Calculated properties

With r2SCAN+rVV10, we obtain for Sc3In3Se4S2 (Cmcm) a calculated band gap of 0.74 eV.
Calculations on tetragonal PbBiCuO₂Se (P4/nmm, tetragonal) (orbitals: Bi Cu O Pb Se) with r2SCAN+rVV10 yield a calculated excess of a free layer's least direct gap over its band gap of 0.16 eV, a depth of a free layer's highest filled level below the vacuum's of 2.81 eV, a step in the vacuum level across a free layer of 0.00 eV, a calculated excess of a free layer's band gap over the crystal's of 0.19 eV and a net moment of a free layer of 0 μB per nm².
Calculations on orthorhombic caesium metavanadate (Pbcm, orthorhombic) with DFT (r2SCAN) yield a density of 3.97 g/cm³, an energy above competing phases of -24 meV/atom and a cohesive energy of 5.33 eV/atom.
Calculations on tetragonal Li₂LaAlO₄ (lithium lanthanum aluminum oxide) (I4̄2m, tetragonal) with an estimate of Ce³⁺'s light (r2SCAN+U ΔSCF and a learned potential's force constants) yield an estimated Stokes shift of Ce³⁺ of 0.19 eV and an estimated width of each of Ce³⁺'s two emission bands at 300 K of 183 meV.
Calculations on trigonal Ti₉C₇Bi₂ (P3̄m1, trigonal) with DFT (r2SCAN) (remark: with spin-orbit coupling) yield an energy above competing phases of 74 meV/atom.
With r2SCAN+rVV10, we obtain for a (101̄1)-oriented rhombohedral Ba₂SbF surface (R3̄m, rhombohedral) (remark: perhaps lowered by a distortion) a surface energy of 0.51 J/m2.
With DFT (r2SCAN), we obtain for the (116) surface of tetragonal Y₃Ni₈Ge₈ (yttrium nickel germanide) (I4/mmm, tetragonal) (without spin polarization) a work function of 4.30 eV.
Calculations on Y7Pt3 (P63mc) with DFT (r2SCAN) yield a shear modulus of 19 GPa and a Young's modulus of 53 GPa.
With r2SCAN+D4, we obtain for orthorhombic Te₂SO₇ (Pmn2₁, orthorhombic) a volume of 13.9 Å³/atom. Experiment gives Te2SO7 (Pmn21) a volume of 14.33 Å³/atom (diffraction).
With DFT (r2SCAN), we obtain for orthorhombic ScMo₃B₈ (scandium molybdenum boride) (Fmmm, orthorhombic) a density of 6.53 g/cm³, an energy above competing phases of 87 meV/atom, a cohesive energy of 6.40 eV/atom and a states at Fermi level of 0.34 per eV per atom.
Calculations on triclinic Zn₁₅Hf₁₆RuO₄₈ (zinc hafnium ruthenium oxide) (P1, triclinic) with hybrid DFT (HSE06) yield a calculated band gap of 2.89 eV.
With DFT (r2SCAN), we obtain for the (11-20) surface of Ba3GeO4 (R3m) an adsorption energy of whole NH3 in r2SCAN of -0.51 eV.
With r2SCAN+U, we obtain for triclinic V₇SiO₂₀ (P1̄, triclinic) a volume of 14.6 Å³/atom.
Calculations on the (12-2) surface of Co9Ga8Sb2 (P-1) with DFT (r2SCAN) yield a work function of 4.54 eV.
With the study of doping limits (r2SCAN+rVV10, against HSE06's band edges), we obtain for Bi2S3 (R-3m) a p-type doping limit above the valence-band top of 0.39 eV and a n-type doping limit below the conduction-band bottom of -0.25 eV.
With HSE06+D3, we obtain for monoclinic PbMgGa₂O₄(OH)₄ (Pm, monoclinic) a formation energy of -1.53 eV/atom.
With r2SCAN+rVV10, we obtain for a (112̄2)-oriented trigonal Cd-Zn compound Cd₂Zn surface (P3̄m1, trigonal) a surface energy of 0.64 J/m2.
With a constant relaxation time in r2SCAN with spin-orbit coupling, we obtain for hexagonal HfAl₄C₄ (hafnium aluminum carbide) (P6₃mc, hexagonal) (temperature: 300, doping: 20) a Seebeck coefficient with 10²⁰ electrons per cm³ at 300 K from the bands alone of -198 μV/K and a Seebeck coefficient with 10²⁰ holes per cm³ at 300 K from the bands alone of 241 μV/K.
With DFT (r2SCAN), we obtain for the (010) surface of monoclinic Hf₇Pd₃₅Te₁₂ (hafnium palladium telluride) (C2/m, monoclinic) a work function of 4.61 eV.
Calculations on hexagonal Cs₂Zr₆Te₉ (cesium zirconium telluride) (P6̄2m, hexagonal) with rev-vdW-DF2 yield a magnetic moment of 0.00 μB/atom.
Calculations on a (211)-oriented cubic BaSrAlTaO₆ surface (F4̄3m, cubic) with DFT (r2SCAN) yield a surface energy of 1.49 J/m2.
Calculations on NbO2 (P21/c) with G0W0 from r2SCAN (with r2SCAN's spin-orbit coupling added) yield a calculated least direct gap by G0W0 with spin-orbit coupling of 1.23 eV and a calculated excess of the least direct gap over the band gap by G0W0 with spin-orbit coupling of 0.00 eV.
Calculations on rhombohedral RbScTeS (R3̄m, rhombohedral) with DFT (r2SCAN) yield an electronic permittivity by r2SCAN of 6.52.
Calculations on tetragonal Mg₄Zn₃O₇ (magnesium zinc oxide) (I4/mmm, tetragonal) with r2SCAN, without spin-orbit coupling, at 300 K yield a density-of-states mass of the electrons of 0.30 mₑ and a density-of-states mass of the holes of 3.82 mₑ.
With DFT (r2SCAN), we obtain for monoclinic FrTi₃O₆ (francium titanium oxide) (P2₁/m, monoclinic) a volume of 15.4 Å³/atom.
Calculations on a (011)-oriented orthorhombic Sc₂SeS₂ surface (Immm, orthorhombic) with DFT (r2SCAN) yield a surface energy of 0.41 J/m2.
Calculations on a (100)-oriented antiperovskite Ni₃ZnN surface (sites: 1) with RPA, on RPBE's structures yield an adsorption energy of CO in the RPA of -1.74 eV.
Calculations on ScHfCo6B4 (Pmmm) with DFT (r2SCAN) yield a bulk modulus of 252 GPa.
Calculations on ZnSiAs2 (C222) with DFT (r2SCAN) yield a calculated least direct gap of 1.33 eV. Experimentally, ZnSiAs2 (I-42d) has a smallest direct gap of 2.13 eV (300 K, A transition, electroreflectance).
Calculations on orthorhombic La₃InO₆ (lanthanum indium oxide) (Cmc2₁, orthorhombic) with derived from HSE06, and from the study of self-trapping (r2SCAN+rVV10, with the carrier's self-interaction removed), with any spin-orbit correction yield a calculated band gap, with any spin-orbit shift, less the depth of the self-trapped hole's level of 2.69 eV.
Calculations on rhombohedral (N₂O)(CF₄)₂(PF₅)₅ (R3m, rhombohedral) with r2SCAN+rVV10 yield a formation energy of -2.43 eV/atom.
Calculations on monoclinic LiNi₂AlO₆ (lithium nickel aluminum oxide) (C2/m, monoclinic) with r2SCAN+U+rVV10 yield a calculated band gap of 1.89 eV.